Computed values

Compound  Space group  System  Functional  Remark  Result  lab value
La3TiAl2O9  No. 65  -  DFT (LDA)  -  magnetic moment 0.06 μ_B/atom  -
rock-salt YS  Fm-3m  at 1.5 GPa  WC  -  electronic density of states near the Fermi level (within about 0.2 eV) 0.432 states/eV per atom; mean Fermi speed 9.125 10⁵ m/s  -
C3Si7  No. 160  -  PET-MAD-S 1.6 (machine-learned potential)  -  heat of formation 0.19 eV per atom  -
ScGaN2  No. 156  -  SevenNet-0 (machine-learned potential)  -  volume 13.3 Å^3/atom  -
WNBr  -  sheet  DFT (r2SCAN)  -  electronic density of states near the Fermi level (within about 0.2 eV) 0.541 states/eV per atom  -
LaYLu2O6  No. 6  -1% uniaxial strain along [100]  DFT (PBEsol)  -  calculated Eg^dir 3.528 eV  -
Cr2F5  C2/c  no spin  DFT (PBE)  -  energy difference ΔE relative to the ferromagnetically initialised solution 1933 meV per Cr atom  -
Ge3As4  No. 159  -  DFT (r2SCAN)  -  heat of formation 0.12 eV per atom  -
Nb2MnFe  No. 123  -  DFT (PBE)  without LO-TO splitting  highest-frequency Γ mode without LO–TO splitting 268 cm⁻¹  -
CdZn2In2O6  No. 160  -  DFT (PBE)  -  effective mass of electrons 0.11 m_0  -
WReO6  -  two-dimensional (2D) nanosheet, +4.8% biaxial strain in its plane  DFT (LDA)  -  calculated energy band gap 0.00 eV  -
MgGeO3 (magnesium metagermanate)  No. 155  +1.2% biaxial strain in the (0001) plane  SevenNet-l3i5 (machine-learned potential)  -  volume 10.2 Å^3/atom  unstrained MgGeO3 (C2/c): volume 10.88 Å³/atom (293 K, diffraction)
zinc-blende molybdenum mononitride  -  -  PBE+rVV10L  -  electronic density of states near the Fermi level (within about 0.2 eV) 1.039 states/eV per atom; mean Fermi speed 3.886 10⁵ m/s; E − E(P63mc) 381.0 meV atom⁻¹  -
MgGe2TeO6  No. 225  -  DFT (PBE)  doubtful  direction-averaged hole mass mh (harmonic mean) 1.319 m_0  -
InAlN2  No. 156  -  DFT (PBEsol)  -  calculated Eg^dir 0.688 eV  Al0.5In0.5N (alloy, wurtzite, P63mc): optical gap 2.56 eV (film, sputtered on sapphire, degenerate n-type 10^20-10^21 cm-3, Burstein-Moss shifted)
MoSeTe  P3m1  -  DFT (PBE)  -  calculated energy band gap 0.39 eV  -